Simulation summary

## Na2Sr7O8 (P-3m1)
HSE06 results
computed minimum vertical gap between the valence and conduction bands: 4.87 eV

## KNa2CuGe3Si (Pmn21)
HSE06 results
computed minimum vertical gap between the valence and conduction bands: 1.21 eV
computed E_g (with SOC): 1.21 eV

## InGa3Te4 (P3m1)
HSE06 results
computed minimum vertical gap between the valence and conduction bands: 1.24 eV
computed E_g (with SOC): 0.78 eV

## KTl3MnV2TeO12 (P1)
HSE06 results
computed minimum vertical gap between the valence and conduction bands: 2.63 eV

## FeAlO3 (R-3)
HSE06 results
computed minimum vertical gap between the valence and conduction bands: 3.54 eV
density: 4.67 g cm⁻³
energy above the lowest-energy combination of other phases: 38 meV atom⁻¹

## Ba6Ti3O10(O2)2 (C2/c)
HSE06 results
computed minimum vertical gap between the valence and conduction bands: 3.35 eV

## KBiO3 (Cmcm)
HSE06 results
computed minimum vertical gap between the valence and conduction bands: 2.73 eV
computed E_g (with SOC): 2.75 eV
density: 5.60 g cm⁻³
energy above the lowest-energy combination of other phases: 54 meV atom⁻¹
measured: KBiO3 (phase not stated): band gap 2.04 eV

## Ba3Al2Te6 (R-3c)
HSE06 results
computed minimum vertical gap between the valence and conduction bands: 2.62 eV
density: 4.60 g cm⁻³

## KZnP (P63/mmc)
HSE06 results
computed minimum vertical gap between the valence and conduction bands: 1.76 eV

## KSnSiP2 (C2/m)
HSE06 results
computed minimum vertical gap between the valence and conduction bands: 1.85 eV

## Rb2Li4O3 (I4/mmm)
optB86b-vdW results
computed minimum vertical gap between the valence and conduction bands: 1.89 eV

## ZnP2 (Pna21)
HSE06 results
computed minimum vertical gap between the valence and conduction bands: 2.55 eV
measured: ZnP2 (P41212): smallest direct gap 2.46 eV (optical spectra)

## KNaNb2O6 (P4mm)
HSE06 results
computed minimum vertical gap between the valence and conduction bands: 3.05 eV
computed E_g (with SOC): 3.03 eV
density: 4.52 g cm⁻³
energy above the lowest-energy combination of other phases: 17 meV atom⁻¹
measured: K0.5Na0.5NbO3 (alloy, monoclinic perovskite): density 4.54 g/cm³ (ceramic, X-ray density, X-ray diffraction)

## SiTe2 (I-43m)
HSE06 results
computed minimum vertical gap between the valence and conduction bands: 2.24 eV

## KAgY2F8 (P21/m)
HSE06 results
computed minimum vertical gap between the valence and conduction bands: 5.71 eV
computed E_g (with SOC): 5.52 eV

## spinel MgMn2O4 (I41/amd)
HSE06 results
computed minimum vertical gap between the valence and conduction bands: 3.33 eV

## Li3Zn4VS8 (P-4)
HSE06 results
computed minimum vertical gap between the valence and conduction bands: 1.60 eV

## Ac2FeAlO6 (R-3)
HSE06 results
computed minimum vertical gap between the valence and conduction bands: 3.61 eV
density: 8.79 g cm⁻³
energy above the lowest-energy combination of other phases: 15 meV atom⁻¹

## Bi2(SeO3)2(SeO4) (C2/c)
HSE06 results
computed minimum vertical gap between the valence and conduction bands: 5.09 eV

## InAlGeO5 (Pbam)
r2SCAN results
computed minimum vertical gap between the valence and conduction bands: 2.21 eV

## Ba2Sr3V3O13 (P-3)
r²SCAN+U results
computed minimum vertical gap between the valence and conduction bands: 2.42 eV

## Sr2Bi2O5 (Pnma)
HSE06 results
computed minimum vertical gap between the valence and conduction bands: 3.27 eV
computed E_g (with SOC): 3.16 eV

## CaAg2V4O12 (P4/nbm)
r²SCANh results
computed minimum vertical gap between the valence and conduction bands: 2.93 eV
density: 4.06 g cm⁻³
energy above the lowest-energy combination of other phases: -18 meV atom⁻¹

## alpha-LiGaO2
HSE06 results
computed minimum vertical gap between the valence and conduction bands: 6.12 eV
measured: LiGaO2 (orthorhombic, Pna21): band gap 5.6 eV